{"formula": "Mo3Te4Se2", "case": "atomically thin sheet", "xc": "GGA-PBE", "CBM depth below vacuum [eV]": 3.76}
{"formula": "TaNb2N3", "sg": "Amm2", "xc": "r²SCAN", "unit-cell parameter a [angstrom]": 2.881, "unit-cell edge length b [angstrom]": 2.949, "c lattice constant [angstrom]": 15.32}
{"formula": "VMoSTe3", "sg": "P3m1", "case": "Va_Te^× (site 1 of 3), supercell size: 24 atoms", "xc": "HSE", "net μ_spin per cell [Bohr magnetons]": 1.778, "largest local magnetic moment (spin contribution) [Bohr magnetons]": 1.974}
{"formula": "monoclinic InGaO3", "xc": "HSE06@PBE", "computed min. direct gap [eV]": 3.422, "expt.": "band gap = 3.3 eV (β-Ga2O3 type, approximate)"}
{"formula": "Pb4SnSe3Te2", "sg": "R3m", "xc": "MACE-MPA-0 (machine-learned potential)", "remark": "without LO-TO splitting", "highest Γ-point phonon frequency [1/cm]": 152}
{"formula": "TiCu2", "sg": "Cmcm", "case": "(001) surface, 10.9 Å film", "xc": "WC", "remark": "doubtful: it includes the strain energy of another functional's geometry", "surface energy per unit area [J/m2]": 1.82}
{"formula": "Mn2CoNi", "sg": "P4/mmm", "case": "(110) facet, 6.1 Å thick film", "xc": "GGA-PBEsol", "E_vac − EF [eV]": 4.74}
{"formula": "AuGaSTe", "sg": "R3m", "case": "(11-20) facet, 6.4 Å thick film", "xc": "GGA-PBE", "ionization potential [eV]": 4.97}
{"formula": "K2AgBi", "sg": "Cmcm", "xc": "PET-OMat-S (machine-learned potential)", "K0 [GPa]": 15}
{"formula": "Ge7Si3", "sg": "P1", "case": "neutral Ge vacancy (site 2 of 7), 30-atom cell", "xc": "GGA-PBE", "remark": "doubtful", "net μ_spin per cell [Bohr magnetons]": 0.117, "largest local magnetic moment (spin contribution) [Bohr magnetons]": 0.006}
{"formula": "ordered Fe2Al0.5Ga0.5O4", "sg": "F-43m", "xc": "GGA-PBEsol", "magnetization M [μB per atom]": 1.29}
{"formula": "PdNiSi2", "sg": "Pmmn", "xc": "GGA-PBEsol", "density of states within about 0.2 eV of the Fermi energy [states/eV per atom]": 0.273}
{"formula": "Ra", "sg": "Im-3m", "case": "(110) surface, 10.7 Å film", "xc": "GGA-PBEsol", "density of states within about 0.2 eV of the Fermi energy [states/eV per atom]": 0.975}
{"formula": "Ni7Au", "sg": "Fm-3m", "case": "Zn_Au, 1/4 substitution", "xc": "GGA-PBEsol", "density of states within about 0.4 eV of the Fermi energy [states/eV per atom]": 1.477, "largest local magnetic moment (spin contribution) [Bohr magnetons]": 0.665}
{"formula": "HfC", "case": "film, in (001) orientation,, about 12 Å thick, with vanadium in place of the outermost hafnium", "xc": "GGA-PBE", "E_vac − EF [eV]": 4.44}
{"formula": "ScSbSeTe2", "sg": "R3m", "case": "P_Se, 25% P doping", "xc": "DFT-LDA", "computed ε(lowest unoccupied) − ε(highest occupied) [eV]": 0.000}
{"formula": "YAlO3", "sg": "R-3c", "xc": "DFT-LDA", "computed energy band gap [eV]": 5.02}
{"formula": "NiH", "sg": "Fm-3m", "case": "(001) facet, 5.5 Å thick film", "xc": "DFT-LDA", "E_vac − EF [eV]": 5.21}
{"formula": "PtPd", "sg": "I41/amd", "case": "(110) facet, 7.0 Å thick film", "xc": "GGA-PBE", "mean nearest-neighbour (NN) spacing [angstrom]": 2.674, "distance between the top and bottom atomic planes of the slab [angstrom]": 5.507, "shortest interatomic distance [angstrom]": 2.635}
{"formula": "Ga3Al3As5Sb", "sg": "P3m1", "case": "Va_As^× (site 1 of 5), 36-atom supercell, referenced to the pure elements", "xc": "PET-OMat-S (machine-learned potential)", "formation energy [eV]": 2.86}
{"formula": "PdNi", "sg": "R-3m", "case": "(10-11) facet, 7.0 Å thick film", "xc": "r²SCAN", "computed energy band gap [eV]": 0.00}
{"formula": "GaN", "case": "(10-10) film, about 8 Å thick, with In for the outermost Ga", "xc": "TPSS", "computed min. direct gap [eV]": 0.332}
{"formula": "ordered Ge0.5Si0.5O2", "sg": "C2221", "xc": "GGA-PBE", "directional harmonic mean hole mass ⟨1/mh*⟩⁻¹ [m_0]": 2.641}
{"formula": "SnBiSbTe4", "sg": "R3m", "case": "sheet, 1 layer", "xc": "WC", "ionization potential [eV]": 5.03}
{"formula": "PtS2", "sg": "P-3m1", "case": "atomically thin sheet, 1-layer", "xc": "DFT-LDA", "electron effective mass [m_0]": 0.36}
{"formula": "GeSi2", "sg": "P3m1", "case": "In_Ge (site 2 of 2), 1/8 substitution", "xc": "GGA-PBE", "unit-cell parameter a [angstrom]": 3.944, "c lattice constant [angstrom]": 9.718, "average of the 4 shortest interatomic distances from the doping site [angstrom]": 2.550, "relative variation of the volume per atom [%]": 2.003}
{"formula": "Li2S", "sg": "I4/mmm", "case": "S_i^×, 48-atom supercell at -1% equibiaxial strain parallel to (001), S-rich growth conditions", "xc": "MACE-MPA-0 (machine-learned potential)", "formation energy [eV]": 1.73}
{"formula": "B2 IrAl", "case": "Ge_Al, 12.5% Ge doping", "xc": "GGA-PBE", "remark": "doubtful", "density of states within about 0.4 eV of the Fermi energy [states/eV per atom]": 0.440}
{"formula": "HfCoNiSi2", "sg": "C2/m", "case": "neutral Ni vacancy, 30-atom cell", "xc": "GGA-PBEsol", "density of states within about 0.4 eV of the Fermi energy [states/eV per atom]": 0.587}
{"formula": "MgCd2O3", "sg": "Cm", "xc": "HSE06@PBE", "computed energy band gap [eV]": 1.87}
{"formula": "Ru2GeSi", "sg": "P21", "xc": "HSE", "remark": "doubtful: the step to a band edge, which was taken from another method's bands, may not hold here", "computed energy band gap [eV]": 0.63, "expt.": "RuSi0.5Ge0.5 (alloy, P213): band gap = 0.2 eV (electrical transport)"}
{"formula": "Li8In4AlGaAs2", "sg": "C2/m", "xc": "MACE-MPA-0 (machine-learned potential)", "formation energy per atom [eV per atom]": -0.30}